Experimentally, Ga2IrLi (Fm-3m) has a = 6.032 Å (295 K, powder X-ray diffraction). At the GGA-PBEsol level, full-Heusler Ga₂IrLi shows a lattice parameter a of 6.033 Å, a ρ of 10.24 g/cm^3, an average nearest-neighbor distance ⟨d_NN⟩ of 2.612 Å and a shortest interatomic distance d_min of 2.612 Å.
According to GGA-PBEsol, the (11-20) surface of PtAs (P63/mmc) (5.8 Å film) has a work function Φ of 5.1 eV.
According to rSCAN, Cd substituting for Au (2-fold site) in Au2PbP2 (Cmcm) (1 in 12) (remark: doubtful: it includes the strain energy of another functional's geometry) has a substitutional energy of 0.5 eV.
At the GGA-PBEsol level, the Vac(V)× defect in cubic Laves phase V₂Zr (V-rich environment, 24 atoms per supercell) shows a formation energy of 2.1 eV.
According to MACE-MPA-0 (machine-learned potential), B₂CoNi₃ (Fmm2, no. 42) has an incompressibility of 246 GPa.
At the GGA-PBEsol level, the (11-20) surface of SnGe4SeTe4 (R3m) (4.2 Å film) shows an electron affinity of 4.0 eV.
Measurements on CaSnO3 (R-3) find a volume of 13.29 Å³/atom (diffraction). According to MACE-MPA-0+D3(BJ) (machine-learned potential), ilmenite-type calcium tin oxide has a cell volume per atom of 14 Å^3/atom.
At the GGA-PBE level, CHf₂N (P4/mmm, no. 123) shows an electronic density of states near the Fermi level (within about 0.4 eV) of 0.206 states/eV per atom.